First-principles data

- In$_4$AlP$_3$Sb$_2$ (I$\bar{4}$m2), (1 0 0) surface, thickness t = 8.6 Å: r2SCAN meta-GGA E$_{surf}$ 0.60 J/m2
- Ta$_2$Si (I4/mcm), Ta-site Pb, site fraction 1/16: r2SCAN meta-GGA D(E) averaged from about 0.4 eV below to about 0.4 eV above E$_F$ 0.533 states/eV per atom
- PdAuBi$_6$ (R$\bar{3}$): r2SCAN meta-GGA atomic volume 28.3 Å³/atom
- Zn$_3$In$_2$Ge$_3$N$_8$ (Cmm2), N-site O (next to 1 In and 3 Zn), site fraction 1/16: r2SCAN+SOC D(E) averaged from about 0.4 eV below to about 0.4 eV above E$_F$ 0.080 states/eV per atom
- La$_2$GeI$_2$ (P$\bar{3}$m1), ultrathin sheet, 3 ML: PBEsol+D3 ionization potential (IP) 4.84 eV
- ScPd$_5$Ag$_2$, (100)-oriented slab, t$_{film}$ ≈ 8 Å, surface ∥ parent {110}_tet, Zn replacing the outermost Ag: HSE12 D(E) averaged from about 0.2 eV below to about 0.2 eV above E$_F$ 0.148 states/eV per atom
- delafossite AgNiO$_2$ (R$\bar{3}$m): EV93 D(E) averaged from about 0.4 eV below to about 0.4 eV above E$_F$ 0.454 states/eV per atom, spin polarisation in the vicinity of the Fermi level 87.80 %, highest spin magnetic moment among all atomic sites 0.823 Bohr magnetons; vs experiment: AgNiO2 (2H delafossite, charge-ordered tripled cell, P6322): ordered moment 1.552 μB (for Ni, 4 K, neutron powder diffraction)
- VMo6 (R-3m), (10-11) surface, 11.2 Å film: DFT-LDA WF 4.35 eV